| Compound | Space group | System | Functional | Result | expt. |
|---|---|---|---|---|---|
| AgZn2AlTe4 | I-42m | - | r2SCAN | bulk modulus B0 49 GPa | - |
| Mn2Ti3O8 | C2/m | (100) surface | r2SCAN | ionization potential 4.4 eV | - |
| WNbTiBi5O15 | Cc, monoclinic | - | r2SCAN | shear elastic modulus 51 GPa; E 121 GPa | - |
| hexagonal Sc3In | P63/mmc | - | r2SCAN | volume 23 Å^3/atom | volume 23.13 Å³/atom (diffraction) |
| Ga4Sr3O9 | P-1, triclinic | Ag(i) defect | r²SCAN, against HSE06's band edges | donor level below the CBM 0.64 eV; energy separation between the deepest defect level and the nearest band edge 0.64 eV; acceptor level above the VBM 3.99 eV | - |
| Al5Pd2Zr | I4/mmm, tetragonal | (112) facet | r2SCAN | surface energy 1.7 J/m² | - |
| OsTi11B24 | R-3m, rhombohedral | Os in dilute solid solution | r2SCAN | enthalpy of solution of the dopant 1.27 eV; dopant solution energy at the solubility limit 1.97 eV; volume change per dopant atom -0.4 Å^3; vacancy–solute binding energy Eb 1.16 eV | - |
| NaAlMo2O8 | C2/c | (001) surface | HSE06, as a correction to r²SCAN+rVV10 | ionization energy I from DFT-HSE06 7.87 eV; EA (HSE06) 2.55 eV | - |